First-principles data

r2SCAN+rVV10 predicts that tetragonal MgB4O6F2 [P4_12_12] has a ρ of 2.99 g/cm^3, an E_compound − E_competing phases of 85 meV per atom and an E_coh per atom of 6.32 eV atom⁻¹. r2SCAN meta-GGA predicts that YMn2Si2 [I4/mmm] has a volume of 15.8 Å³ per atom. r2SCAN+rVV10 gives orthorhombic bismuth ruthenium fluoride BiRuF7 [Pnnm] (spin polarization neglected) a ρ of 6.32 g/cm^3, an E_coh per atom of 3.90 eV atom⁻¹ and an electronic DOS g(EF) of 0.616 per eV per atom. r2SCAN meta-GGA gives Nb3Cr2In [P-1] a ΔEf of 0.02 eV atom⁻¹. r2SCAN meta-GGA gives NbN [P-62m] a volume of 11.5 Å³ per atom. As measured, NbN (Fm-3m) has a volume of 10.52 Å³/atom (diffraction). r2SCAN meta-GGA predicts that monoclinic gallium hafnium oxide Ga2HfO5 [C2/c] has a magnetization M of 0.00 μ_B/atom. r2SCAN+U predicts that cubic copper tungsten oxide Cu3WO6 [Pa-3] has a K0 of 134 GPa. r2SCAN meta-GGA gives a (01-12)-oriented rhombohedral iron nickel germanide FeNi3Ge4 surface [R3] a surface energy γ of 0.78 J/m².